Simulation summary

Formula & Symmetry & System & Theory & Remark & Result & lab value \\
\hline
NbW3S3Se5 & P3m1 & +1% biaxial strain in the (0001) plane & HSE06+D3(BJ) & - & N(E) within ~0.4 eV of EF 0.201 states/eV per atom & - \\
lanthanum chloride & #194 & - & PBEsol & - & E_f -2.36 eV per atom & LaCl3 (P63/m): formation enthalpy = -263.6 kcal/mol (298 K) \\
SnCrO2 & #194 & uudd state & r2SCAN & - & highest spin moment of any atom 2.756 μB; E − E(FM start) 1.347 meV per Cr atom & - \\
MoSnPtS6 & #156 & - & SCAN & doubtful: it includes the strain energy of another functional's geometry & E_f -0.49 eV per atom & - \\
MoTaSi2C4 & #156 & ordered, space group P3m1, 40% unlike pairs & OFR2 & - & calculated bandgap 0.00 eV & - \\
Al5Ga3N8 & C222 & +1.5% uniaxial strain along [100], other dimensions held & HSE06 & - & average nearest-neighbor distance 2.029 angstrom; shortest Ga–X distance (X in the first shell) 2.062 angstrom; distance from gallium to the furthest atom in its first coordination sphere 2.103 angstrom & - \\
ZnCoBa2Se6 & #225 & - & PBEsol & - & calculated bandgap 0.00 eV & - \\
HgZn2CdSe3Te & #8 & ordered, space group Cm, 50% unlike pairs & HSE06 & - & energy per atom referenced to the Cm-ordered phase with 67% unlike pairs 6.410 meV per atom & - \\
BiPbAu & #70 & - & PBEsol & - & calculated bandgap 0.00 eV & - \\
InNb7 & #65 & external pressure of 3 GPa & LDA & - & N(E) within ~0.2 eV of EF 0.785 states/eV per atom & - \\
alpha-cristobalite GeO2 & P41212 & +2.4% biaxial strain in the (100) plane, other dimensions held & AK13 & - & calculated minimum vertical band gap 5.051 eV & unstrained GeO2 (rutile, P42/mnm): band gap = 4.6 eV \\
C3H7NO2 & P-1 & - & r²SCAN+D3(BJ) & doubtful: two programs disagree under rVV10 & volume 8.9 Å^3/atom & volume = 9.91 Å³/atom (diffraction) \\